Calculated properties

Q: What does hybrid DFT (HSE06) give for tetragonal Ag2 Ba4 C1 Co2 N1 in I4/mmm?
A: The calculated VBM–CBM gap is 0.00 eV.

Q: What does optB88-vdW give for ZrVCSi in P-3m1?
A: The calculated VBM–CBM gap is 0.00 eV.

Task: estimate the HSE12 result for Ir3Sn2Pb in R32.
Answer: calculated VBM–CBM gap 0.00 eV

Q: What does hybrid DFT (HSE06) give for monoclinic ordered In0.75Al0.25P0.75Sb0.25 in Cm?
A: The calculated VBM–CBM gap is 0.74 eV.

Task: estimate the hybrid DFT (HSE06) result for tetragonal Al1 Cd1 Mg1 Pt2 in I-4m2.
Answer: calculated VBM–CBM gap 0.00 eV

Q: What does DFT (r2SCAN) give for orthorhombic Cu1 Ni1 Rh1 Zr1 in Pmmm (uniaxially strained by +4.5% along [001], zero transverse strain)?
A: The calculated VBM–CBM gap is 0.00 eV.

Q: What does DFT-PBEsol give for tetragonal ordered Ga0.8Al0.2P in I-4 (cell parameters taken from Ga4AlAs5)?
A: The calculated VBM–CBM gap is 1.14 eV.

Q: What does hybrid DFT (HSE06) give for orthorhombic Ge6 S1 Se3 Te2 in Pmm2?
A: The calculated VBM–CBM gap is 0.36 eV.

Q: What does mBJ give for cubic Al1 Ca1 Rh1 Zr1 in F-43m?
A: The calculated VBM–CBM gap is 0.95 eV.

Task: estimate the SCAN+rVV10 result for CuAu-I Ga0.5Al0.5As (at 2 GPa).
Answer: calculated VBM–CBM gap 1.41 eV

Task: estimate the hybrid DFT (HSE06) result for orthorhombic As5 B2 In3 in Imm2.
Answer: calculated VBM–CBM gap 0.57 eV

Q: What does HISS give for SrCdIn in C2/m?
A: The calculated VBM–CBM gap is 0.00 eV.

Task: estimate the hybrid DFT (HSE06) result for Ba2IrCu in R3m (+0.75% biaxial strain in the (0001) plane).
Answer: calculated VBM–CBM gap 0.00 eV

Q: What does HSE12s give for orthorhombic ordered CdS0.2Te0.8 in Imm2?
A: The calculated VBM–CBM gap is 1.38 eV.

Q: What does B3PW91 give for orthorhombic ordered InAs0.4Sb0.6 in Imm2?
A: The calculated VBM–CBM gap is 0.20 eV.
In the lab, InAs0.4Sb0.6 (alloy, F-43m) shows an optical gap of 0.1 eV (298 K, approximate composition of gap minimum; may be raised by Moss-Burstein shift, optical absorption).

Q: What does GFN1-xTB (tight binding) give for orthorhombic ordered Sn0.5Si2Ge1.5C in Imm2?
A: The calculated VBM–CBM gap is 0.00 eV.

Task: estimate the hybrid DFT (HSE06) result for cubic Ag1 In1 Mg1 Pt1 in F-43m.
Answer: calculated VBM–CBM gap 0.00 eV

Task: estimate the HSEsol+SOC result for cubic O1 Ti1 Zr3 in Pm-3m.
Answer: calculated VBM–CBM gap 0.00 eV

Task: estimate the hybrid DFT (HSE06) result for BaCu2 in P6/mmm.
Answer: calculated VBM–CBM gap 0.00 eV

Q: What does HISS give for Al3GaC2O2 in Fmm2?
A: The calculated VBM–CBM gap is 2.53 eV.

Q: What does DD-r²SCANH give for cubic ordered Ga0.75Al0.25N in P-43m ((001) in-plane biaxial strain of +2.4%, no out-of-plane cell relaxation)?
A: The calculated VBM–CBM gap is 3.59 eV.
In the lab, Ga0.75Al0.25N (alloy, amorphous) shows an optical gap of 4.1 eV (film, from transmission cutoff near 300 nm, UV-visible transmission).

Q: What does GW (G₀W₀@HSE06) give for monoclinic Mg5 Ni1 O6 in C2/m?
A: The calculated VBM–CBM gap is 6.59 eV.

Q: What does hybrid DFT (HSE06) give for tetragonal Co1 Fe1 Ni5 Pt1 in P4/mmm?
A: The calculated VBM–CBM gap is 0.00 eV.

Task: estimate the HISS result for La6AsP2Sb3 in C2/m.
Answer: calculated VBM–CBM gap 0.00 eV

Q: What does HSE06+D3(BJ) give for trigonal Hf2 Se8 Sn1 Zr1 in P3m1 (+1.2% shear, axes [11-20] and [0001])?
A: The calculated VBM–CBM gap is 1.04 eV.

Q: What does EV93 give for Mg2NCl in R-3m?
A: The calculated VBM–CBM gap is 2.70 eV.

Q: What does hybrid DFT (HSE06) give for tetragonal ordered BeSn0.5Ge0.5P2 in I-4 (biaxially strained by -1% in the (001) plane)?
A: The calculated VBM–CBM gap is 1.57 eV.

Task: estimate the vdW-DF2 result for orthorhombic ordered BeHgS0.5Te1.5 in Pmm2 ((001) in-plane biaxial strain of -3%, no out-of-plane cell relaxation).
Answer: calculated VBM–CBM gap 0.00 eV

Q: What does DFT-PBEsol give for cubic F6 Na1 Ta1 in Fm-3m?
A: The calculated VBM–CBM gap is 6.42 eV.

Q: What does SCAN give for β-MgAgSb (biaxially strained by +0.75% in the (100) plane)?
A: The calculated VBM–CBM gap is 0.00 eV.
Measurements on unstrained MgAgSb (I-4c2) find a band gap of 0.16 eV (estimate from experiment).

Q: What does PBEsol+SOC give for D022 VAl3?
A: The calculated VBM–CBM gap is 0.00 eV.

Q: What does hybrid DFT (HSE06) give for monoclinic Au2 Hg1 S2 Se2 Si1 in C2?
A: The calculated VBM–CBM gap is 2.35 eV.